[PBEsol] GeMgO6Y2 (space group P4/mmm): ΔH_f = -2.72 eV atom⁻¹
[LDA] chromium(II) bromide (CrBr2) (space group C2/m), at 6 GPa (remark: not the ground state; doubtful; without LO-TO splitting): highest phonon wavenumber at q = 0 (without LO–TO splitting) = 266 1/cm
[optB86b-vdW] intermetallic TiRu2Ag (space group P4/mmm): electronic density of states near the Fermi level (within about 0.2 eV) = 1.161 states/eV per atom, average electron speed at the Fermi level = 3.112 10⁵ m/s
[r2SCAN] iridium ditelluride (IrTe2) (space group C2/m), +1% (001) biaxial strain: cell length a = 20.26 Å, b = 4.069 Å, cell length c = 5.341 Å, density = 10.12 g/cc, average distance from each atom to its closest neighbor = 2.654 Å, min. Te–1NN distance = 2.629 Å; vs experiment: IrTe2 (C2/m): a = 19.945, b = 3.996, c = 5.313 Å (powder XRD, on the paper's own axes); unstrained IrTe2 (P-3m1): density 10.3 g/cm³ (X-ray density)
[MS2] LaBi (space group Fm-3m): electronic density of states near the Fermi level (within about 0.2 eV) = 0.146 states/eV per atom
[MS2] cristobalite-type boron phosphate (space group I-4): conduction-band effective mass = 0.55 m_0
[PBEsol] molybdenum vanadium silicide (MoVSi2) (space group Cmmm): density of states at the Fermi energy = 0.759 states/eV per atom, average electron speed at the Fermi level = 4.740 10⁵ m/s
[PET-OMat-S (machine-learned potential)] InCrO3 (space group R3c): Voigt–Reuss–Hill shear modulus = 85.74 GPa, E_Hill = 219.8 GPa, C11 = 305.9 GPa, C12 = 129.8 GPa, C13 = 109.1 GPa, C33 = 225.7 GPa
[PBE] BaCaMgO8Si2Sr (space group P3m1), uniaxial strain ∥ [0001]: +1.5%: E(ε) − E(0) = 1.763 meV/atom, σ_uniaxial (tensile > 0) = 2.984 GPa
[LDA] CHfN2Nb2 (space group I4mm), at the lattice parameters of TiNb2CN2: calculated E_gap = 0.00 eV
[PBEsol] magnesium phosphide (Mg3P2) (space group P-3m1): density = 2.332 g/cc, average distance from each atom to its closest neighbor = 2.579 Å, cell length a = 4.136 Å, cell length c = 6.480 Å, avg. NN distance at the P site (7 neighbors) = 2.671 Å; vs experiment: Mg3P2 (cubic, anti-Mn2O3 type, Ia-3): density 2.06 g/cm³
[PBE] CdAgCu2 (space group P4/mmm) (remark: doubtful: it relaxed to a cell whose proportions differ from the given one's by over 8%): mean atomic volume = 15.4 Å^3/atom